Simulation summary

* K3(CO3)F (space group R-3c): DFT (r2SCAN) (remark: without LO-TO splitting) top zone-centre optical mode 1412 1/cm
* CaLaAuTe3 (space group Cmcm): r2SCAN+rVV10 (remark: without LO-TO splitting) top zone-centre optical mode 156 1/cm
* SrIrO4 (space group C2/c): DFT (r2SCAN) (remark: has imaginary modes; without LO-TO splitting) top zone-centre optical mode 779 1/cm
* wolframite-type indium tantalate: DFT (r2SCAN) (remark: without LO-TO splitting) top zone-centre optical mode 821 1/cm; vs expt.: highest zone-centre phonon 829 cm⁻¹ (powder, Raman scattering)
* LiV3O8 (space group P21/m): DFT (r2SCAN) (remark: has imaginary modes; without LO-TO splitting) top zone-centre optical mode 1063 1/cm
* InNb2F11 (space group Ibam): DFT (r2SCAN) (remark: has imaginary modes; without LO-TO splitting) top zone-centre optical mode 677 1/cm
* MgMn2(PO4)2 (space group P-1): r2SCAN+U (remark: without LO-TO splitting) top zone-centre optical mode 1047 1/cm
* TiTaVO6 (space group P42nm): r2SCAN+U (remark: without LO-TO splitting) top zone-centre optical mode 843 1/cm
* TlSmP2Se6 (space group P21): r2SCAN+rVV10 (remark: without LO-TO splitting) top zone-centre optical mode 503 1/cm
* LiYSeS (space group R3m): DFT (r2SCAN) (remark: without LO-TO splitting) top zone-centre optical mode 296 1/cm
* ZnWF6 (space group R-3): r2SCAN+U (remark: without LO-TO splitting) top zone-centre optical mode 649 1/cm
* Mg6PdO8 (space group Fm-3m): DFT (r2SCAN) (remark: without LO-TO splitting) top zone-centre optical mode 598 1/cm
* cubic mercury(II) fluoride: DFT (r2SCAN) (remark: without LO-TO splitting) top zone-centre optical mode 243 1/cm
* MnRhGe (space group P-62m): DFT (r2SCAN) (remark: has imaginary modes; without LO-TO splitting) top zone-centre optical mode 280 1/cm
* CaBi2PtO6 (space group R3): DFT (r2SCAN) (remark: without LO-TO splitting) top zone-centre optical mode 660 1/cm
* SrAl2GeO6 (space group C2/c): DFT (r2SCAN) (remark: without LO-TO splitting) top zone-centre optical mode 928 1/cm
* AgIn2PSe2 (space group I-4m2): r2SCAN+rVV10 (remark: without LO-TO splitting) top zone-centre optical mode 317 1/cm
* BaSrSn2Se4 (space group P2/m): r2SCAN+rVV10 (remark: has imaginary modes; without LO-TO splitting) top zone-centre optical mode 150 1/cm
* Rb2PtH4 (space group P42/mnm): DFT (r2SCAN) (remark: without LO-TO splitting) top zone-centre optical mode 2074 1/cm
* LaPS (space group Pnma): DFT (r2SCAN) (remark: without LO-TO splitting) top zone-centre optical mode 443 1/cm
* Zn2Pd3O8 (space group C2/m): DFT (r2SCAN) (remark: without LO-TO splitting) top zone-centre optical mode 665 1/cm
* BaYTe2F (space group P4/mmm): r2SCAN+rVV10 (remark: without LO-TO splitting) top zone-centre optical mode 396 1/cm
* Ba3BPS7 (space group Pnma): r2SCAN+rVV10 (remark: without LO-TO splitting) top zone-centre optical mode 870 1/cm
* Ag4TiTe4 (space group I-42m): r2SCAN+rVV10 (remark: without LO-TO splitting) top zone-centre optical mode 250 1/cm